Formula; Space group; Case; Functional; Calculated electronic band gap [eV]; experimental value
orthorhombic Bi2Se5; Fdd2, #43; -; r2SCAN50; 2.93; -
tetragonal AuPd2V; P4/mmm, #123; constrained to the VPd2Cu lattice; PBEsol+DMFT; 0.00; -
monoclinic Sn3HfS8; P2, #3; -; HSE06; 0.64; -
SrAu2Te2; P-3m1; -; optB88-vdW; 0.00; -
hexagonal GaAgY; P-6m2, #187; -; HSEsol+SOC; 0.00; -
tetragonal Zn2Ru4NbGe; P4/mmm, #123; -; HSE06; 0.00; -
monoclinic MoCa3O6; C2/m, #12; -; HSE06; 3.79; -
monoclinic SrGeNb2O8; C2/m, #12; ε_biax = -1% in the (001) plane; PBEsol; 3.84; -
rhombohedral AlInS3; R3c, #161; -; LAK; 2.71; -
A15 SnTa3; -; -1.5% [111] uniaxial strain, lateral dimensions fixed; TPSS; 0.00; unstrained SnTa3 (A15, Pm-3n): band gap 0 eV (a metal, no gap)
tetragonal BeCN2; I-4m2, #119; (001) in-plane biaxial strain of +4.5%, no out-of-plane cell relaxation; DD-r2SCANH; 6.51; -
trigonal BiKS2; P-3m1, #164; -; HSE06; 1.92; BiKS2 (R-3m): band gap 1.55 eV (powder, diffuse reflectance)
monoclinic GaTeCl; P21/m, #11; -; HSE06+D3; 1.88; -
cubic Tl2PdCl6; Fm-3m, #225; -; r2SCAN+SOC; 1.18; -
monoclinic ordered Cs1.5K0.5AuAs0.5P0.5; Pm, #6; -; r²SCAN; 1.03; -
Zr2Cu2GaAl; P-6m2; -; LAK; 0.00; -